Simulation summary

Compound & Space group & System & Theory & Remark & Result & measured \\
\hline
Pd$_{3}$Fe & Pmmn & parallel magnetic moments & r2SCAN meta-GGA & - & largest spin moment on one atom 3.497 μB & Pd3Fe (AuCu3 type, Pm-3m): ordered moment 2.73 μB (for Fe, literature value, atomic order possibly incomplete) \\
Ni$_{2}$PtCo$_{3}$ & I4$_{1}$/amd & -1.2% (001) biaxial strain & r2SCAN meta-GGA & - & magnetic moment 1.24 μB per atom & - \\
HgCu$_{2}$GeSe$_{2}$Te$_{2}$ & C2 & - & HSE06 hybrid DFT & doubtful & computed smallest direct gap 0.407 eV & - \\
Ga$_{6}$NSb$_{5}$ & P3m1 & - & HSE06 hybrid DFT & - & density of states within about 0.4 eV of the Fermi level 0.082 states/eV per atom & - \\
PoSbBr & P3m1 & - & r2SCAN+D3(BJ) & - & hole mass (harmonic mean over directions) 0.206 m_e; shear modulus (Hill average) 15.38 GPa; Young's modulus (Hill average) 38.94 GPa; elastic constant C11 59.29 GPa; elastic constant C12 16.83 GPa & - \\
C$_{14}$H$_{4}$Te$_{12}$ & P$\bar{1}$ & external pressure of 4.5 GPa & rVV10 & - & volume 17.8 Å³ per atom & - \\
C$_{6}$H$_{4}$BrNO & P2$_{1}$ & external pressure of 8 GPa & HSE06+D3 & - & volume 9.0 Å³ per atom & C6H4BrNO (P21) at ambient pressure: volume 11.84 Å³/atom (100 K, diffraction) \\
PbFCl & - & two-dimensional crystal & r2SCAN meta-GGA & - & electron affinity 3.64 eV & - \\
BiAg$_{3}$Se$_{4}$ & Pmn2$_{1}$ & - & r2SCAN meta-GGA & - & volume 28.3 Å³ per atom & - \\
C$_{22}$H$_{14}$N$_{2}$ & P2$_{1}$/c & external pressure of 2 GPa & TASK & doubtful: the result may have an error that comes from the set-up or the analysis & electron effective mass 1.48 electron masses & - \\
AlGa$_{3}$P$_{2}$As$_{2}$ & Fmm2 & +0.5% (100) biaxial strain & HSE06 hybrid DFT & - & computed band gap 1.90 eV & - \\
CaMg5ZnCu & C2/c & - & r2SCAN meta-GGA & - & density of states within about 0.4 eV of the Fermi level 0.438 states/eV per atom; energy relative to the Imm2 order 1.684 meV/atom & - \\